Calculated properties

Co2CuAgF6 (space group P2_1/m); PBE+U; maximum site-projected spin moment 2.780 μ_B
Ag3Li2Eu (space group Cmmm); LDA (VWN); maximum site-projected spin moment 6.762 μ_B
LuFeSi2 (space group Pnma); DFT (PBE); maximum site-projected spin moment 0.000 μ_B
FeLa2LiO6 (space group R-3), (0001) plane strained biaxially by -1.2%; DFT (PBEsol); maximum site-projected spin moment 2.270 μ_B; strain energy Es 2.550 meV atom⁻¹; average in-plane stress (σxx + σyy)/2 (tensile > 0) -2.824 GPa
rutile MnF2 (space group P42/mnm); mBJ (remark: not the ground state); maximum site-projected spin moment 4.724 μ_B; vs lab value: ordered moment = 5 μB (rutile, for Mn)
NaGeVO4 (space group Pnma); PBE+U; maximum site-projected spin moment 1.890 μ_B
MnCr2Se4 (space group C2/m); DFT (PBEsol); maximum site-projected spin moment 3.841 μ_B
La3FeAl2O9 (space group P4/mmm); DFT (r2SCAN) (remark: doubtful); maximum site-projected spin moment 2.210 μ_B
IrV2Ba3O9 (space group P6_3/mmc); DFT (r2SCAN); maximum site-projected spin moment 0.680 μ_B
O3-CrNaO2, lattice parameters set to NaMoO2 values; DFT (r2SCAN) (remark: doubtful); maximum site-projected spin moment 2.426 μ_B
cubic MnSrO3; BLYP (remark: not the ground state); maximum site-projected spin moment 2.462 μ_B; vs lab value: ordered moment = 2.6 μB (cubic, for Mn, 77 K)
ZnFeCdF6 (space group Cc); DFT (r2SCAN); maximum site-projected spin moment 3.710 μ_B
MnCd2SeTe2 (space group Imm2); DFT (PBEsol); maximum site-projected spin moment 4.245 μ_B
MnMgSeTe (space group Pmm2); DFT (r2SCAN) (remark: not the ground state); maximum site-projected spin moment 4.334 μ_B
MnLaAsO (space group P4/nmm), at 4 gigapascals; DFT (r2SCAN); maximum site-projected spin moment 3.567 μ_B; vs lab value: MnLaAsO (ZrCuSiAs type, P4/nmm) at ambient pressure: ordered moment = 3.34 μB (for Mn, neutron scattering)
CrBeCsF6 (space group P2_1/m); DFT (r2SCAN); maximum site-projected spin moment 2.860 μ_B
CrCuS2 (space group R3m), ε_biax = +3% in the (0001) plane, all other strains zero; DFT (r2SCAN); maximum site-projected spin moment 3.114 μ_B; strain energy Es 18.02 meV atom⁻¹; average in-plane stress (σxx + σyy)/2 (tensile > 0) 5.723 GPa; vs lab value: unstrained CrCuS2 (R3m): ordered moment = 2.37 μB (for Cr, by neutron diffraction)
Mn2NaO3 (space group R-3m); DFT (r2SCAN); maximum site-projected spin moment 4.390 μ_B
Co3LaSr2O7 (space group P2); PBE+U; maximum site-projected spin moment 2.540 μ_B
Ta2NiO6 (space group P-1); hybrid DFT (HSE06); maximum site-projected spin moment 1.693 μ_B; vs lab value: Ta2NiO6 (P42/mnm): ordered moment = 1.93 μB (for Ni, at 2 K, by neutron diffraction, on a powder)
Cr2MnO4 (space group I4_1md); WC; maximum site-projected spin moment 4.262 μ_B
GdK3P2O8 (space group P2_1/m); PBE+U; maximum site-projected spin moment 6.840 μ_B
V2Cs2O5F2 (space group C2/c); DFT (r2SCAN); maximum site-projected spin moment 0.000 μ_B
SnCoCu2S4 (space group Fmm2), under uniaxial strain of +3% in the [001] direction; PBE+U; maximum site-projected spin moment 2.410 μ_B
Gd3CeO4 (space group Amm2), at 15 GPa; hybrid DFT (HSE06); maximum site-projected spin moment 7.009 μ_B
MnLi2F6 (space group P-31c), FM; PBE+U; maximum site-projected spin moment 2.958 μ_B
Eu4IrTl (space group F-43m); PBE+U; maximum site-projected spin moment 6.820 μ_B
Bi2EuO4Br (space group P4/mmm), (001) plane strained biaxially by -2.4%; DFT (PBE); maximum site-projected spin moment 5.996 μ_B; strain energy Es 14.21 meV atom⁻¹; average in-plane stress (σxx + σyy)/2 (tensile > 0) -5.115 GPa
Rh3Pt7 (space group P3m1); DFT (PBEsol) (remark: doubtful); maximum site-projected spin moment 0.231 μ_B
VI3O9 (space group P6_3); PBE+U; maximum site-projected spin moment 1.870 μ_B
V2NiO6 (space group C2/m); DFT (LDA); maximum site-projected spin moment 1.413 μ_B
FeEu3O (space group Pm-3m); DFT (PBEsol); maximum site-projected spin moment 6.642 μ_B